DFT results

orthorhombic Al1 Ga1 N3 Sc1 (Imm2) was studied in MACE-MPA-0 (machine-learned potential), where its bulk elastic modulus equals 213 GPa.
trigonal B1 Ga1 P1 Sb1 (P3m1) (+0.8% biaxial strain in the (10-10) plane) was studied in PET-MAD-S 1.6 (machine-learned potential), where its ΔE vs. the undeformed cell equals 1.701 meV atom⁻¹ and its ⟨σ_∥⟩ (tension positive) equals 1.702 GPa.
Within mBJ, rhombohedral Cl6 Cs2 Li1 Sc1 (R-3m) (remark: doubtful) is found to have a m_e* of 5.19 m₀.
Within SevenNet-0 (machine-learned potential), monoclinic Al1 La2 Lu1 O6 (Pm) (remark: without LO-TO splitting) is found to have a highest optical phonon frequency at Γ of 703 cm⁻¹.
tetragonal Al5 In1 Y2 (I4/mmm) was studied in GGA-PBEsol (remark: doubtful: it includes the strain energy of another functional's geometry), where its ΔE_f equals -0.43 eV per atom.
Within PET-OMAD-S+D3(BJ) (machine-learned potential), W2SSe3 (P-6m2) (P-6m2 order with 15% unlike pairs) is found to have an energy relative to the P3m1 ordering of 2.946 meV atom⁻¹.
rhombohedral F2 H1 Li1 (R-3m) was studied in HSE06 hybrid DFT, where its calculated minimum direct energy gap equals 10.34 eV.
cubic Ir2 Sb1 (Fm-3m) was studied in MACE-MPA-0 (machine-learned potential), where its ΔE_f equals 0.17 eV per atom.
Within GGA-PBE, tetragonal BST50 (BaSrTi₂O₆) (P4/mmm) (+3% uniaxial strain along [001]) is found to have a m_e* of 0.59 m₀.
trigonal Ge2 Pb1 Si1 (P3m1) was studied in DFT-LDA, where its density of states within about 0.2 eV of the Fermi energy equals 0.090 states/eV per atom, its G_H equals 39.20 GPa, its Young's modulus (Voigt–Reuss–Hill average) equals 97.11 GPa, its elastic tensor component C11 equals 117.4 GPa, its elastic tensor component C12 equals 38.46 GPa and its elastic tensor component C13 equals 25.74 GPa.
Within GGA-PBEsol, LaYIn2O6 (P3m1) (at 9 GPa) is found to have a mean atomic volume of 12.6 Å^3/atom.
Measurements on Bi (R-3m) find a volume of 35.38 Å³/atom (diffraction). alpha-bismuth was studied in PBE+rVV10L, where its mean atomic volume equals 35.6 Å^3/atom.
monoclinic Ag3 Cr1 O6 V2 (C2/m) was studied in r2SCAN meta-GGA, where its net magnetic moment μ equals 0.00 μB/atom.
tetragonal Ge1 Si1 Sn2 (P-4m2) was studied in DFT-LDA, where its elastic tensor component C33 equals 99.63 GPa, its elastic tensor component C44 equals 49.63 GPa, its Poisson's ratio from the Hill-averaged bulk and shear moduli equals 0.228, its Vickers hardness H_V from an empirical formula equals 6.071 GPa, its longitudinal acoustic velocity (polycrystalline average) equals 4.646 km s⁻¹ and its polycrystalline transverse sound velocity equals 2.757 km s⁻¹.
Within GGA-PBEsol, cubic perovskite strontium molybdate(IV) (at 2 GPa) is found to have a density of states within about 0.2 eV of the Fermi energy of 0.344 states/eV per atom.
Within SevenNet-0 (machine-learned potential), trigonal As1 Ga1 In2 P2 (P3m1) is found to have a mean atomic volume of 25.6 Å^3/atom.